Calculated properties

[GGA-PBE] rock-salt ZrN (Fm-3m): density of states within about 0.4 eV of the Fermi level = 0.334 states/eV per atom, Drude plasma energy (mean over directions) = 8.690 eV, resistivity times mean free path, ρλ (mean over directions) = 6.750 10⁻¹⁶ Ω m²; vs experiment: ZrN (Fm-3m): plasma energy = 8.07 eV (at room temperature, by spectroscopic ellipsometry, on an epitaxial film)
[GGA-PBEsol] YHg (Pm-3m) (remark: doubtful: the average over energy may be far from the value at the Fermi level itself, and can even change the other way): density of states within about 0.4 eV of the Fermi level = 0.960 states/eV per atom
[DFT-LDA] B1 LaP: density of states within about 0.4 eV of the Fermi level = 0.218 states/eV per atom
[GGA-PBE] orthorhombic RuC2 (Pmmn) (remark: doubtful: it relaxed to a cell whose proportions differ from the given one's by over 8%): density of states within about 0.4 eV of the Fermi level = 0.608 states/eV per atom
[r²SCAN] tetragonal Zr2Ir (I4/mcm): density of states within about 0.4 eV of the Fermi level = 0.980 states/eV per atom
[GGA-PBE] α-WC: density of states within about 0.4 eV of the Fermi level = 0.148 states/eV per atom, Drude plasma energy (mean over directions) = 3.279 eV, Drude plasma energy (in the basal plane) = 3.295 eV, Drude plasma energy (along c) = 3.247 eV, resistivity times mean free path, ρλ (mean over directions) = 25.30 10⁻¹⁶ Ω m², resistivity times mean free path, ρλ (in the basal plane) = 24.14 10⁻¹⁶ Ω m²
[r2SCAN+rVV10] cubic Pd3Rh (Pm-3m): density of states within about 0.4 eV of the Fermi level = 1.614 states/eV per atom, energy of mixing from Pd and Rh in the Fm-3m structure = 81.58 meV/atom
[DFT-LDA] body-centered cubic Zr: density of states within about 0.4 eV of the Fermi level = 1.734 states/eV per atom
[GGA-PBE] HfBe7 (P-6m2): density of states within about 0.4 eV of the Fermi level = 0.472 states/eV per atom
[GGA-PBE] cubic Zr3TaC4 (Pm-3m): density of states within about 0.4 eV of the Fermi level = 0.219 states/eV per atom
[GGA-PBEsol] cubic ordered Sn0.875Si0.125 (P-43m): density of states within about 0.4 eV of the Fermi level = 0.087 states/eV per atom, shear modulus (Hill average) = 24.24 GPa, Young's modulus (Hill average) = 61.76 GPa, highest zone-centre vibration of the computed cell = 300.3 cm⁻¹, energy of mixing from Sn and Si in the Fd-3m structure = 56.44 meV/atom, Poisson's ratio (Hill average) = 0.274
[GGA-PBE] rock-salt ScSe: density of states within about 0.4 eV of the Fermi level = 0.630 states/eV per atom
[GGA-PBEsol] tetragonal Zr2CN (P4/nmm), periodic 2/2 multilayer: density of states within about 0.4 eV of the Fermi level = 0.222 states/eV per atom
[PW91] fcc Ca: density of states within about 0.4 eV of the Fermi level = 1.133 states/eV per atom
[GGA-PBE] cubic Ca3Pb (Pm-3m) (remark: doubtful): density of states within about 0.4 eV of the Fermi level = 0.384 states/eV per atom
[DFT-LDA] face-centered cubic Rh: density of states within about 0.4 eV of the Fermi level = 1.394 states/eV per atom
[GGA-PBEsol] cubic Cu3Ir (Pm-3m): density of states within about 0.4 eV of the Fermi level = 0.746 states/eV per atom, shear modulus (Hill average) = 66.18 GPa, Young's modulus (Hill average) = 180.2 GPa, highest zone-centre vibration of the computed cell = 249.9 cm⁻¹, energy of mixing from Ir and Cu in the Fm-3m structure = 128.0 meV/atom, Poisson's ratio (Hill average) = 0.361
[RPBE] tetragonal Ru2TiAl (P4/mmm): density of states within about 0.4 eV of the Fermi level = 0.578 states/eV per atom
[GGA-PBEsol] antifluorite Mg2Pb: density of states within about 0.4 eV of the Fermi level = 0.123 states/eV per atom, shear modulus (Hill average) = 22.01 GPa, Young's modulus (Hill average) = 55.52 GPa, elastic constant C11 = 63.45 GPa, elastic constant C12 = 26.41 GPa, elastic constant C44 = 24.70 GPa; vs experiment: shear modulus = 28.3 GPa, Young's modulus = 68.2 GPa, C11 = 71.7 GPa, C12 = 22.1 GPa, C44 = 30.9 GPa
[AM05] rock-salt TaC (Fm-3m): density of states within about 0.4 eV of the Fermi level = 0.306 states/eV per atom
[DFT-LDA] trigonal La3CdHg2 (P-3m1): density of states within about 0.4 eV of the Fermi level = 1.070 states/eV per atom
[GGA-PBEsol] ZrTa3C4 (Pm-3m): density of states within about 0.4 eV of the Fermi level = 0.299 states/eV per atom, shear modulus (Hill average) = 225.6 GPa, Young's modulus (Hill average) = 547.2 GPa, highest zone-centre vibration of the computed cell = 664.7 cm⁻¹, Poisson's ratio (Hill average) = 0.213, longitudinal speed of sound in a polycrystal = 7.036 km/s
[MS2] hcp Na: density of states within about 0.4 eV of the Fermi level = 0.456 states/eV per atom
[GGA-PBEsol] tetragonal ScAl2Rh (P4/mmm): density of states within about 0.4 eV of the Fermi level = 0.586 states/eV per atom, highest zone-centre vibration of the computed cell = 405.8 cm⁻¹